* C15 HfCo2 in Fd-3m, cubic: RPBE heat of formation -0.34 eV/atom [expt.: formation enthalpy = -118 kJ/mol (by direct synthesis calorimetry)]
* double perovskite Cs2NaFeCl6: r2SCANh spin moment at the Fe site 4.09 μB [expt.: ordered moment = 3.4 μB (for Fe, 1.5 K, neutron powder diffraction)]
* SrCd2Sb2 in P-3m1, trigonal, geometry from r2SCAN plus rVV10 nonlocal correlation: PBE0 calculated band-gap energy 1.21 eV
* scheelite-type BaMoO4: BLYP single-crystal elastic constant C33 73.1 GPa, single-crystal elastic constant C44 23.7 GPa, single-crystal elastic constant C66 25.8 GPa
* YAG (Y3Al5O12) in Ia-3d: RPBE v_L 8.14 km s⁻¹, speed of sound (shear) 4.75 km s⁻¹, Debye temperature T_D 698 K [expt.: longitudinal speed of sound = 8.6 km/s (Voigt-Reuss-Hill average of measured elastic constants), transverse speed of sound = 4.94 km/s (garnet, 298 K, zero-pressure intercept of fit to high-pressure data, sideband fluorescence), Debye temperature = 750 K (single crystal)]
* hexagonal YSi2: DFT (r2SCAN) heat of formation -0.55 eV/atom
* B20 MnSi in P213: r2SCAN+D3 heat of formation -0.40 eV/atom [expt.: formation enthalpy = -60 kJ/mol]
* Al2W3O12 in Pbcn, orthorhombic: BEEF-vdW single-crystal elastic constant C33 128 GPa, single-crystal elastic constant C44 47.8 GPa, single-crystal elastic constant C66 32.4 GPa